{"formula": "TiMgF6", "sg": "Fm-3m", "xc": "DD-r2SCANH", "theoretical minimum direct band gap [eV]": 10.65}
{"formula": "AgTi2", "sg": "I4/mmm", "case": "uniaxial [001] strain of -0.5%", "xc": "r2SCAN meta-GGA", "a-axis lattice constant [angstrom]": 2.948, "lattice parameter c [angstrom]": 11.78, "crystal density [g/cc]": 6.602, "nearest-neighbor distance averaged over all atoms [angstrom]": 2.827, "shortest bond length from Ti to its first coordination sphere [angstrom]": 2.790, "longest Ti–X distance (X = first-shell neighbor) [angstrom]": 2.948, "expt.": "unstrained AgTi2 (MoSi2 type (C11b), I4/mmm): a = 2.96, c = 11.85 Å (converted to the accepted unit cell)"}
{"formula": "MgO", "sg": "Fm-3m", "case": "+3.6% biaxial strain in the (110) plane, other dimensions held", "xc": "DD-r2SCANH", "theoretical band gap E_g [eV]": 7.52, "expt.": "unstrained MgO (Fm-3m): band gap 7.67 eV (ground-state structure, not zinc-blende)"}
{"formula": "SnGe", "sg": "Imm2", "case": "+2.25% shear strain between [010] and [100]", "xc": "GFN1-xTB (tight binding)", "remark": "without LO-TO splitting", "top zone-centre optical mode [cm⁻¹]": 255}
{"formula": "ordered BeHg2Te0.5Se2.5", "sg": "Cm", "case": "(001)-plane biaxial strain: -4.5%", "xc": "HSE06 hybrid DFT", "lowest zone-center optical phonon frequency (negative if imaginary) [cm⁻¹]": 28.65}
{"formula": "ordered Ga0.8Al0.2P0.4As0.6", "sg": "R3m", "xc": "SevenNet-l3i5 (machine-learned potential)", "elastic stiffness coefficient c44 [GPa]": 29.61, "polycrystalline Poisson's ratio ν (Hill average)": 0.282, "empirical Vickers hardness estimate [GPa]": 5.092, "longitudinal acoustic velocity (polycrystalline average) [km s⁻¹]": 5.031, "transverse sound velocity v_t of the polycrystalline aggregate [km s⁻¹]": 2.770, "Debye temperature from elastic wave velocities [K]": 326.1}
{"formula": "chalcopyrite MgSiP2", "xc": "M06-SX", "theoretical band gap E_g [eV]": 2.00, "expt.": "band gap 2.34 eV (chalcopyrite, UV-vis-NIR transmittance)"}
{"formula": "SbNbO4", "sg": "Cmc21", "case": "(001)-plane biaxial strain: -1.6%", "xc": "r2SCAN meta-GGA", "remark": "without LO-TO splitting", "top zone-centre optical mode [cm⁻¹]": 900}
{"formula": "SnAs2O6F2", "sg": "P-3m1", "xc": "rVV10", "remark": "doubtful", "reciprocal of the direction-averaged inverse hole effective mass [m_0]": 1.925}
{"formula": "MoNbS4", "sg": "Pm", "xc": "r2SCAN+D3(BJ)", "crystal density [g/cc]": 4.755, "nearest-neighbor distance averaged over all atoms [angstrom]": 2.419, "average distance between Mo and its 6 nearest neighbours [angstrom]": 2.416, "average distance between Nb and its 6 nearest neighbours [angstrom]": 2.452}
{"formula": "MgLiN3O6", "sg": "R3m", "xc": "GGA-PBEsol", "ε(0)": 5.5}
{"formula": "HgNa2SiS4", "sg": "I-42m", "xc": "r2SCAN meta-GGA", "formation energy per atom [eV atom⁻¹]": -0.92}